formula, symmetry, case, functional, calculated maximum gap around the Fermi energy [eV], calculated energy gap between occupied and unoccupied states [eV], lab value
GdNbO4, C2/c, "Ag substituting for Nb, 1 in 4", DFT-PBEsol, 2.127, 0.608, "undoped GdNbO4 (monoclinic fergusonite, C2/c): band gap 4.93 eV (powder, UV-vis diffuse reflectance)"
B₄P₂AsSb, P4̄m2, -, TM, 0.640, 0.640, -
IrBiSb, P-1, "neutral Bi-on-Sb antisite, 36-atom cell", DFT-HSE06, 0.321, 0.321, -
Cd5Zn5S8Se2, Cm, -, r2SCAN+rVV10, 1.583, 1.583, -